D1a TiCu4 / HSE (remark: doubtful: it includes the strain energy of another functional's geometry) / formation energy per atom: 0.0 eV per atom; vs expt.: TiCu4 (Pnma): formation enthalpy = -27.65 kJ/mol, or -0.05731 eV/atom (calorimetry)
trigonal IrCoCu2Al6 (space group P3m1) / MACE-MPA-0 (machine-learned potential) / V/N: 15 A^3/atom